Computed values

trigonal NaKFrSb (P-3m1) was studied in B1WC, where its theoretical minimum direct band gap equals 0.985 eV.
Al2OTe2 (Imm2) was studied in SCAN, where its hole effective mass (harmonic mean over directions) equals 1.228 m_0.
MgK2SnS4 (P-42m) (on the lattice of MgAg2SnS4) was studied in DFT-PBEsol, where its me* equals 0.33 m_0.
rhombohedral Ni2Co2RuSi10 (R3m) (ε_[0001] = +1.2%, uniaxial) was studied in DFT-r2SCAN, where its average volume per atom equals 13.2 Å3/atom.
Within DFT-r2SCAN, tetragonal RuCaO4 (I41/amd) (ε_biax = -3% in the (001) plane, all other strains zero) is found to have a hole effective mass (harmonic mean over directions) of 2.913 m_0, a largest single-site spin moment (m_max) of 1.067 μ_B and an average of the two in-plane principal stresses (tension taken as positive) of -6.456 GPa.
Within LAK, trigonal In3NAs2 (P3m1) is found to have a theoretical band-gap energy of 0.00 eV.
tetragonal AgSO4 (I-4) was studied in AM05, where its ΔEf equals -0.82 eV/atom.
tetragonal W5Nb4Ta (P4/mmm) was studied in DFT-HSE06, where its ΔEf equals -0.05 eV/atom.
rhombohedral Sn4CuNi2 (R-3m) (using the Ni2AuSn4 cell parameters) was studied in WC, where its DOS near EF (about ±0.2 eV) equals 0.415 states/eV per atom.
hexagonal SnGe (P63/mmc) was studied in PET-OMAD-S (machine-learned potential), where its relative energy vs. the Amm2 polymorph equals 32.73 meV/atom.
tetragonal Zn3CdO4 (P-4m2) (ε_biax = -0.75% in the (001) plane) was studied in rSCAN, where its average volume per atom equals 12.8 Å3/atom.
cubic HfS2 (Pa-3) was studied in HSE06+D3, where its theoretical band-gap energy equals 1.22 eV. Experimentally, HfS2 (P-3m1) has a band gap of 1.96 eV.
Within B1WC, trigonal ReF6 (P-31m) is found to have a magnetization M of 0.14 μ_B/atom.
Within r2SCAN+rVV10, tetragonal HgSn2S3 (I4/mmm) is found to have a ΔEf of -0.39 eV/atom.
Within SevenNet-0 (machine-learned potential), orthorhombic PdZnLa4N4 (Cmmm) is found to have a GH of 35.51 GPa, a Hill Young's modulus EH of 95.29 GPa, a Poisson's ratio (Voigt–Reuss–Hill average) of 0.342, a longitudinal wave velocity of the polycrystalline aggregate of 4.557 km s⁻¹, a speed of sound (shear waves, polycrystal) of 2.234 km s⁻¹ and a Debye temperature (elastic) of 283.6 K.
Within rev-vdW-DF2, rhombohedral PtTi3S8 (R-3m) (ε_biax = +3% in the (0001) plane) is found to have a theoretical minimum direct band gap of 0.206 eV.
Within DFT-PBEsol, Ti4MgSiC2 (P-6m2) is found to have an average volume per atom of 13.8 Å3/atom.
Hg2ZnSb2 (P3m1) was studied in DFT-PBEsol, where its average volume per atom equals 25.1 Å3/atom.
Within DFT-r2SCAN, monoclinic CaBaGeS4 (P21/m) is found to have a me* of 0.85 m_0.
KGaGeO4 (I-4) was studied in MACE-MPA-0 (machine-learned potential), where its ΔEf equals -1.99 eV/atom.
orthorhombic Ni4PtCoMn6 (Amm2) was studied in DFT-PBEsol, where its magnetization M equals 2.19 μ_B/atom.
Within PET-OMat-S (machine-learned potential), tetragonal In2Al3CuSe8 (P-4) (remark: without LO-TO splitting) is found to have a highest Γ-point phonon frequency of 371 cm^-1.
Within DFT-r2SCAN, orthorhombic AsTaO4 (Cmc21) (remark: doubtful) is found to have a hole effective mass (harmonic mean over directions) of 2.478 m_0.
rhombohedral Cu3LiNa2Si6 (R32) was studied in optB86b-vdW (remark: doubtful: it includes the strain energy of another functional's geometry), where its ΔEf equals 0.25 eV/atom.
Within HISS, LiAgAl2Se4 (I-4) (on the lattice of LiAgGa2Se4) is found to have a bulk modulus K of 48 GPa.
Within DFT-PBEsol, tetragonal W5Ti4Ta (P4/mmm) is found to have a bulk modulus K of 214 GPa.
Within BEEF-vdW, tetragonal Ga2Pb (I4/mmm) is found to have a ΔEf of 0.05 eV/atom.
Within AM05, pyrite-type PbO2 is found to have an average volume per atom of 13.0 Å3/atom. As measured, PbO2 (P42/mnm) has a volume of 13.87 Å³/atom (diffraction).
Within DFT-PBEsol, orthorhombic GaIn3P3Sb (Amm2) is found to have a Debye temperature (elastic) of 280.5 K.
Within DFT-r2SCAN, hexagonal VSe (P63/mmc) (ε_biax = -1% in the (0001) plane) (remark: not the ground state; doubtful: the average over energy may be far from the value at the Fermi level itself, and can even change the other way) is found to have a DOS near EF (about ±0.2 eV) of 0.084 states/eV per atom.
rhombohedral TiMnBr6 (R-3) was studied in DFT-PBEsol, where its ΔEf equals -1.11 eV/atom.
rhombohedral Zn4Cd2MgTe7 (R3m) (under 2 GPa) was studied in PET-OMat-S+D3(BJ) (machine-learned potential), where its average volume per atom equals 29.4 Å3/atom.